First-principles data

We ran SevenNet-0 (machine-learned potential) on tetragonal MgPb₄S₃Se₂ (space group I4mm) and found that its mean atomic volume is 27 Å³ per atom.
When Rh8CuNi (space group P4/mmm) is calculated with SevenNet-0 (machine-learned potential), the mean atomic volume is 14 Å³ per atom.
When hexagonal K₄Na₂SbBi (space group P6̄m2) is calculated with HSE06, the mean atomic volume is 39 Å³ per atom.
Measurements on unstrained HgCl2 (Pnma) find a volume of 27.37 Å³/atom (diffraction). We ran HSE06+D3 on orthorhombic mercuric chloride (space group Pnma) (+3% equibiaxial strain in (100)) and found that its mean atomic volume is 31 Å³ per atom.
When rhombohedral Si₅CSn₄ (space group R3m) (-1% equibiaxial strain in (112̄0)) is calculated with GFN1-xTB (tight binding), the mean atomic volume is 23 Å³ per atom.
We ran PBEsol on orthorhombic HfAgCuRb₂Te₄ (space group C222) (under an applied pressure of 4 GPa) and found that its mean atomic volume is 28 Å³ per atom.
We ran PBEsol on tetragonal Si₅C₃ (space group P4̄m2) and found that its mean atomic volume is 13 Å³ per atom.
When orthorhombic In₃B₂As₅ (space group Imm2) is calculated with r2SCAN, the mean atomic volume is 22 Å³ per atom.
When ZnCuAl4O8 (space group F-43m) (at 4 GPa) is calculated with PBEsol, the mean atomic volume is 9 Å³ per atom.
When rhombohedral ZnPd₂PtSc₄ (space group R3̄m) is calculated with mBEEF, the mean atomic volume is 18 Å³ per atom.
Experiment gives InCa2 (Pnma) a volume of 32.53 Å³/atom (diffraction). When hexagonal InCa₂ (space group P6̄2m) is calculated with r2SCAN+SOC, the mean atomic volume is 33 Å³ per atom.
When trigonal NbTaPb₄O₉ (space group P3c1) is calculated with r2SCAN, the mean atomic volume is 17 Å³ per atom.
When tetragonal VSiP (space group P4/nmm) is calculated with r2SCAN, the mean atomic volume is 13 Å³ per atom.
We ran HSE06 on hexagonal In₄AuPdLa₁₂ (space group P6̄2m) (-2.25% equibiaxial strain in (0001)) and found that its mean atomic volume is 32 Å³ per atom.
When hexagonal CaSb (space group P6₃/mmc) (+3% equibiaxial strain in (0001)) is calculated with PET-OMat-S (machine-learned potential), the mean atomic volume is 34 Å³ per atom.
When TiC (Fm-3m) at ambient pressure is measured, the volume is 10.13 Å³/atom (diffraction). We ran r2SCAN on hexagonal titanium carbide (space group P6₃/mmc) (under an applied pressure of 8 GPa) and found that its mean atomic volume is 10 Å³ per atom.